Simulation summary

Task: estimate the r2SCAN result for V₃Co₄Si (space group No. 47).
Answer: density 7.435 g/cm³, mean distance to the nearest neighbour 2.448 Å, lattice constant a 2.886 Å, lattice constant b 4.019 Å, lattice constant c 8.021 Å and mean distance from the Co site to its first shell of neighbours 2.538 Å

Task: estimate the r2SCAN result for SrO (space group P63/mmc) (-2% biaxial strain in the (11-20) plane).
Answer: volume 17 Å³ per atom
In experiments on unstrained SrO (Fm-3m), the volume is 17.18 Å³/atom (diffraction).

Q: What does PET-OMat-S (machine-learned potential) give for NiReS₄ (space group No. 65)?
A: The volume is 17 Å³ per atom.

Q: What does EAM (force field) give for Co (space group Fm-3m) (-3% uniaxial strain along [001])?
A: The volume is 11 Å³ per atom.
Experimentally, unstrained Co (Fm-3m) has a volume of 11.13 Å³/atom (291 K, diffraction).

Q: What does r2SCAN give for PdAu (space group No. 166)?
A: The density of states within about 0.2 eV of the Fermi level is 0.625 states/eV per atom and the mean Fermi velocity is 5.195 10⁵ m/s.

Task: estimate the PBEsol result for Ti₂PdNiGa₄ (space group No. 38).
Answer: volume 15 Å³ per atom

Task: estimate the PBEsol result for CrAu₂ (space group No. 139).
Answer: formation energy 0.1 eV per atom

Task: estimate the MACE-MPA-0+D3(BJ) (machine-learned potential) result for PbBiTe₃ (space group No. 162) (remark: doubtful: it relaxed to a cell whose proportions differ from the given one's by over 8%).
Answer: volume 35 Å³ per atom

Task: estimate the r2SCAN result for MnFe₃ (space group No. 51) (uniaxial [100] strain of +4.5%, laterally clamped).
Answer: density of states within about 0.2 eV of the Fermi level 0.817 states/eV per atom, spin polarisation near the Fermi level -60.58 %, largest spin moment on one atom 3.429 μB, energy relative to the unstrained cell 30.91 meV/atom and uniaxial stress, positive in tension -1.715 GPa

Task: estimate the N12 result for MnGa2Se4 (space group I-4) (+1% uniaxial strain along [001]).
Answer: onset of strong absorption (10 per μm) 2.200 eV, reflectance at 589 nm 32.32 %, refractive index at 589 nm 3.608, extinction coefficient at 589 nm 0.298, refractive index at 193 nm 1.960 and extinction coefficient at 193 nm 1.893

Task: estimate the MACE-MPA-0 (machine-learned potential) result for ZrTaSiGe (space group No. 47).
Answer: formation energy -0.3 eV per atom

Q: What does SCAN give for TiBiO₃ (space group No. 221)?
A: The density of states within about 0.2 eV of the Fermi level is 0.468 states/eV per atom.

Task: estimate the rev-vdW-DF2 result for N₂Te₃O₂ (space group No. 15).
Answer: volume 18 Å³ per atom

Q: What does HSE06 give for MgHg2ZnTe4 (space group I-4)?
A: The electron effective mass is 0.09 electron masses.

Task: estimate the PBEsol result for ordered Sc₂P₀.₅As₀.₅Bi (space group No. 10) (P2/m site ordering, fraction of unlike pairs = 46%).
Answer: density of states within about 0.4 eV of the Fermi level 0.390 states/eV per atom

Q: What does r²SCAN+D3(BJ) give for CS₁₄ (space group No. 166)?
A: The electron effective mass is 0.58 electron masses.

Task: estimate the optB88-vdW result for D03 Ni₃Sn (at 16 gigapascals).
Answer: volume 12 Å³ per atom
As measured, Ni3Sn (Fm-3m) at ambient pressure has a volume of 13.37 Å³/atom (diffraction).

Task: estimate the LAK result for VF₃Cl (space group No. 221).
Answer: formation energy -2.3 eV per atom

Task: estimate the GAM result for MgBe2Zn2S5 (space group R3m) (-3% biaxial strain in the (10-10) plane).
Answer: hole mass (harmonic mean over directions) 0.639 m_e, energy relative to the unstrained cell 15.69 meV/atom and mean in-plane stress, positive in tension -4.480 GPa

Task: estimate the r2SCAN result for CsScTe₂ (space group No. 40) (remark: doubtful).
Answer: hole mass (harmonic mean over directions) 1.639 m_e

Q: What does r2SCAN give for CoGaO₃ (space group No. 194)?
A: The hole mass (harmonic mean over directions) is 6.908 m_e and the median energy of the optical transitions is 4.549 eV.

Task: estimate the AM05 result for ZrTi₂PdSi₄ (space group No. 6) (+2.4% biaxial (010) strain at constant perpendicular cell length).
Answer: density of states within about 0.2 eV of the Fermi level 0.482 states/eV per atom

Task: estimate the r2SCAN result for FeCr₂S₄ (space group No. 227) (+0.5% [001] uniaxial strain).
Answer: density of states within about 0.4 eV of the Fermi level 0.361 states/eV per atom, spin polarisation near the Fermi level 96.17 % and largest spin moment on one atom 3.204 μB
In experiments on unstrained FeCr2S4 (Fd-3m), the ordered moment is 4.2 μB (powder, for Fe, neutron diffraction).

Q: What does r2SCAN give for BaMgAu (space group No. 189) (+1.5% [112̄0] uniaxial strain) (remark: doubtful: the cells may differ in a second way, such as a distortion that only some of them made, so their differences needn't come from the stated change)?
A: The density of states within about 0.2 eV of the Fermi level is 0.705 states/eV per atom.